Computed values

Calculations on NaInW₂O₈ [P2/c] with HSE06 yield a static ε_r of 11.9.
With an optimally tuned hybrid with spin-orbit coupling, we obtain for Cd₂Nb₂O₇ [Fd-3m] a calculated energy band gap of 3.77 eV.
Calculations on Mo₃N₂ [R-3m] with r2SCAN yield a magnetic moment of 0.00 μ_B/atom.
With r2SCAN, we obtain for Nb₂NiSi₂ [Immm] an atomic volume of 14.1 Å³/atom.
With PBEsol, we obtain for WMn2B4 [Immm] a bulk elastic modulus of 320 GPa.
Calculations on LaIrGeSi₂ [I4mm] with r2SCAN yield a modulus of rigidity (G) of 66 GPa and an E-modulus of 169 GPa.
With r2SCAN+U, we obtain for In2V2O7 [C2/m] an atomic volume of 13.4 Å³/atom.
With Boltzmann equation in the hybrid HSE06, we obtain for ordered Cd₀.₅Zn₀.₅Te₀.₇₅Se₀.₂₅ [C2] (temperature: 300) a mean phonon thermal conductivity at 300 K from Boltzmann transport with the HSE06 hybrid functional of 5.39 W/(m K), a lowest directional lattice thermal conductivity at 300 K from the Boltzmann transport equation with HSE06 of 5.23 W/(m K), a κ_L,max/κ_L,min at 300 K (HSE06, BTE) of 1.07, a HSE06-BTE average phonon linewidth normalized by frequency at 300 K of 1.32 % and a relative weight of the Wigner coherence term in κ_lat at 300 K (BTE with the HSE06 hybrid functional) of 1.45 %.
Calculations on CdAl4As4S [R3m] with HSE06 yield a calculated smallest direct band-gap energy E_g,dir of 2.38 eV.
With r2SCAN, we obtain for Hf₄C₃N [R-3m] a width of the hyperbolic energy window of 0.00 eV, a C* of 8, a L* of 62, an a* (redness/greenness) of -4, a color coordinate b* of -7 and a lowest plasma energy E_p over electric-field directions of 3.71 eV.
Calculations on Sr₂Au₅Zn₅ [Cmmm] with r2SCAN yield a modulus of rigidity (G) of 31 GPa and an E-modulus of 83 GPa.
With r2SCAN's bands fitted to HSE06's (with spin-orbit coupling), we obtain for MgGe₂O₃ [Pnma] an E_g used (HSE06+SOC) of 2.28 eV.
Experimentally, CsErZnSe3 (Cmcm) has an optical gap of 2.56 eV (for the face normal to the 10.9 Å axis, at an unstated temperature, by optical absorption, on a single crystal). With HSEsol, we obtain for CsErZnSe3 [Cmcm] (remark: 4f levels left out) a calculated smallest direct band-gap energy E_g,dir of 3.06 eV and a calculated SOC-corrected band gap of 2.85 eV.
With r2SCAN, we obtain for Li₃Al₂ [R-3m] an atomic volume of 16.2 Å³/atom.
With HSE06, we obtain for Cu₂HgSiTe₂Se₂ [C2] a calculated smallest direct band-gap energy E_g,dir of 0.84 eV and a calculated SOC-corrected band gap of 0.73 eV.
With r2SCAN, harmonic, we obtain for Hf₂(CN₂)N₂ [P-3m1] a lowest zone-center optical phonon frequency from r2SCAN (imaginary modes shown as negative) of 116 cm-1, a highest q = 0 phonon frequency from the analytic part of the r2SCAN dynamical matrix of 2112 cm-1, a r2SCAN frequency of the softest cell-doubling mode (imaginary shown as negative) of 17 cm-1, a frequency of the leading phonon instability in r²SCAN (negative, 0 if no mode is unstable) of 0 cm-1, a maximum phonon frequency (r2SCAN) of 2238 cm-1 and an average phonon frequency (r2SCAN) of 494 cm-1.